{"compound": "antiperovskite Ca₃SnO", "space_group": "Pm-3m", "experimental value": "volume = 22.59 Å³/atom (diffraction)", "method": "r2SCAN", "volume [Å³ per atom]": 22.5}
{"compound": "BaSrHf₂O₆", "space_group": "Amm2", "method": "PBE", "volume [Å³ per atom]": 14.4}
{"compound": "LiAg₂Al", "space_group": "P4/mmm", "system": "biaxial ε_∥ = +1.5%, (001) plane", "experimental value": "unstrained LiAg2Al (Fm-3m): volume = 15.74 Å³/atom (diffraction)", "method": "r2SCAN", "volume [Å³ per atom]": 15.9}
{"compound": "Pb2AlNbO6", "space_group": "P4/mmm", "system": "+1.2% biaxial strain in the (110) plane", "method": "PBEsol", "volume [Å³ per atom]": 12.3}
{"compound": "RuCuAl2", "space_group": "Cmmm", "system": "-1.5% biaxial strain in the (100) plane", "method": "PBEsol", "volume [Å³ per atom]": 12.9}
{"compound": "1T-RhTe₂", "space_group": "P-3m1", "experimental value": "RhTe2 (Pa-3): volume = 22.27 Å³/atom (diffraction)", "method": "rVV10", "volume [Å³ per atom]": 25.5}
{"compound": "t-HfO₂", "experimental value": "HfO2 (phase not stated): band gap = 5.65 eV (300 K)", "method": "GW (G0W0@PBE)", "computed band gap [eV]": 6.28}
{"compound": "In₂GaAlO₆", "space_group": "P-6m2", "system": "biaxial ε_∥ = +1%, (0001) plane", "method": "r2SCAN", "remark": "without LO-TO splitting", "top optical phonon [cm⁻¹]": 746}
{"compound": "Hg₃SSeTe", "space_group": "P3m1", "method": "SevenNet-0 (machine-learned potential)", "remark": "without LO-TO splitting", "top optical phonon [cm⁻¹]": 217}
{"compound": "K₂Au₂Zr₂PN₃", "space_group": "Fmm2", "system": "at the lattice parameters of Rb₂Au₂Zr₂PN₃", "method": "PBE", "computed band gap [eV]": 0.79}
{"compound": "Mn₂GeB", "space_group": "Pmn2₁", "method": "r2SCAN", "density of states within about 0.2 eV of the Fermi level [states/eV per atom]": 0.512, "spin polarisation near the Fermi level [%]": -19.88, "largest spin moment on one atom [μB]": 2.557}
{"compound": "zinc-blende AlP", "method": "PBE", "volume [Å³ per atom]": 20.9}
{"compound": "TiPt₃Al₂", "space_group": "P-3m1", "method": "PET-OMat-S (machine-learned potential)", "volume [Å³ per atom]": 15.3}
{"compound": "AlTaO₄", "space_group": "C2/m", "method": "PBEsol", "static permittivity": 11.3}
{"compound": "CdZnSe₂", "space_group": "P3m1", "method": "r2SCAN+D3(BJ)", "volume [Å³ per atom]": 25.3}
{"compound": "Ti₃Ta₃C₄N₂", "space_group": "P4mm", "method": "PET-OMat-S (machine-learned potential)", "volume [Å³ per atom]": 10.6}